Calculated properties

rhombohedral In3AlPSb3 (space group No. 160) | DFT (PBEsol) | density of states N(E) averaged over approximately E_F ± 0.2 eV: 0.432 states/eV per atom
hexagonal MnTe (space group No. 194), at 3 GPa | MACE-MPA-0 (machine-learned potential) (remark: doubtful: it relaxed to a cell whose proportions differ from the given one's by over 8%) | V/N: 22 Å3/atom [measured: MnTe (P63/mmc) at ambient pressure: volume = 25.25 Å³/atom (diffraction)]